InGaSSe (P-6m2), ε = -3% along [0001], all other strain components zero / SevenNet-0+D3(BJ) (machine-learned potential) / lowest optical phonon frequency at Γ (imaginary shown as negative): 22.64 cm^-1
Ag2PtF6 (P-3m1) / RPBE (remark: doubtful: it includes the strain energy of another functional's geometry) / E_f: -1.21 eV/atom
MoReSn2S8 (P3m1), +2.4% [11-20] uniaxial strain / PBE+D3(BJ) / unit-cell edge length a: 3.386 Å / unit-cell parameter c: 23.52 Å / ρ: 5.428 g cm⁻³ / mean distance to the closest neighbouring atom: 2.479 Å / minimum first-shell coordination distance d_min of Re: 2.410 Å / longest Re bond length in the first coordination shell: 2.433 Å
carbon, 2D sheet, both in-plane lattice constants changed by -0.5% / TPSS / workfunction: 4.10 eV
L12 Ni3Ge (Pm-3m) / DFT-PBE (remark: doubtful) / electronic DOS in a window of about ±0.2 eV centered on the Fermi energy: 0.478 states/eV per atom
In4Te2SeS (P3m1) / revPBE+D3(BJ) / theoretical lowest direct bandgap: 0.211 eV
Ti4CN3 (Cmmm) / DFT-PBE / volume: 9.7 Å3/atom
Sn2GeSeTe2 (P21/m) / PET-OMat-S (machine-learned potential) / E_f: -0.26 eV/atom
wurtzite magnesium monoxide, -2.4% [1-100] uniaxial strain / SCAN (remark: without LO-TO splitting) / highest optical phonon frequency at Γ: 554 cm^-1 [measured: unstrained MgO (rocksalt, Fm-3m): highest zone-centre phonon 396 cm⁻¹ (single crystal, 300 K, infrared spectroscopic ellipsometry)]
Zr3TiO8 (Amm2) / DFT-PBEsol (remark: doubtful) / conduction-band effective mass: 1.26 m0
TiRuO4 (P-421m), (100) biaxial strain, ε_∥ = +1%, ε_⊥ = 0 / DFT-r2SCAN / electronic DOS in a window of about ±0.4 eV centered on the Fermi energy: 0.498 states/eV per atom / elastic strain energy: 3.172 meV/atom / avg. in-plane stress (+ = tension): 5.244 GPa
In2GaAlO6 (Cm) / DFT-PBEsol / reciprocal of the direction-averaged inverse hole effective mass: 2.622 m0
LaPt2Si (R-3m), ε = +2% along [11-20], all other strain components zero / DFT-PBEsol / mean distance to the closest neighbouring atom: 2.656 Å / minimum first-shell coordination distance d_min of La: 3.128 Å / longest La bond length in the first coordination shell: 3.586 Å
Pd2FeNiO4 (C2/m) / PET-OMat-S (machine-learned potential) / volume: 11.6 Å3/atom
Li2BaSrCl6 (P4/mmm) / DFT-PBEsol / E_f: -2.19 eV/atom
HfAl (P-6m2), -2% uniaxial strain along [1-100] / DFT-PBEsol / unit-cell edge length a: 2.990 Å / unit-cell parameter c: 4.831 Å / ρ: 8.971 g cm⁻³ / mean distance to the closest neighbouring atom: 2.971 Å / minimum first-shell coordination distance d_min of Hf: 2.971 Å / longest Hf bond length in the first coordination shell: 3.068 Å [measured: unstrained HfAl (Bf type, Cmcm): density 9.07 g/cm³ (powder, X-ray density from cell)]
SnSi7 (P-43m) / PBE0 / theoretical lowest direct bandgap: 1.430 eV
4H-SiC (P63mc), started as P63mc (form 2) / r2SCAN+D4 (remark: doubtful: it includes the strain energy of another functional's geometry) / E_f: -0.38 eV/atom [measured: formation enthalpy -66.6 kJ/mol (4H)]
body-centered cubic titanium, under an applied pressure of 2 GPa / DFT-PBEsol / volume: 16.2 Å3/atom [measured: Ti (Im-3m) at ambient pressure: volume 17.68 Å³/atom (298 K, diffraction)]
HfSn3O8 (I-42m) / DFT-PBEsol / lowest optical phonon frequency at Γ (imaginary shown as negative): -116.7 cm^-1 / mean electronic dielectric constant ε_∞: 5.250 / static refractive index n(0) averaged over directions: 2.291
CsSrF3 (Pm-3m) / DFT-PBE / theoretical E_gap: 6.28 eV
CuAu3 (Pm-3m) / PET-OMat-S (machine-learned potential) / bulk modulus K: 138 GPa
GePb2C2Sn (P3m1) / DFT-PBE / E_f: 1.05 eV/atom
GaAl3N4 (Cm) / B3LYP / theoretical lowest direct bandgap: 5.385 eV [measured: Al0.75Ga0.25N (alloy, wurtzite, P63mc): band gap 5.25 eV (film, 300 K, deep-UV photoluminescence)]
Zn3InGaO6 (R3m), ε_biax = +1.2% in the (0001) plane / DFT (LDA) / reciprocal of the direction-averaged inverse hole effective mass: 1.023 m0 / elastic strain energy: 2.806 meV/atom / avg. in-plane stress (+ = tension): 3.201 GPa
TiTa (Cmmm), +2.4% [100] uniaxial strain / DFT-PBEsol / electronic DOS in a window of about ±0.2 eV centered on the Fermi energy: 1.856 states/eV per atom / ⟨v_F⟩: 3.432 10⁵ m/s
lanthanum(III) fluoride (P-3m1), under an applied pressure of 12 GPa / PET-OMat-S+D3(BJ) (machine-learned potential) / volume: 15.4 Å3/atom [measured: LaF3 (P-3c1) at ambient pressure: volume 13.69 Å³/atom (diffraction)]
VPtSSe3 (P3m1), +1.5% shear strain between [1-100] and [0001] / DFT-HSE06 / magnetic moment per atom: 0.24 μB/atom
TiO2 (P42/nmc) / DFT-PBEsol / conduction-band effective mass: 0.69 m0 [measured: TiO2 (anatase, I41/amd): electron mass 1 m_e (single crystal)]
Nd2VCrO6 (P4/mmm) / DFT-PBE / electronic DOS in a window of about ±0.2 eV centered on the Fermi energy: 1.531 states/eV per atom / spin polarization near E_F: 80.87 % / largest on-site spin moment: 3.161 μ_B
Na2TiCr2O7 (Fmmm) / DFT-r2SCAN / theoretical gap between occupied and unoccupied bands at the sampled k-points (may overestimate the band gap, reported as 0 below 0.1 eV): 0.00 eV
aluminum orthoniobate (Cmmm), +3% [001] uniaxial strain / DFT (LDA) / volume: 10.2 Å3/atom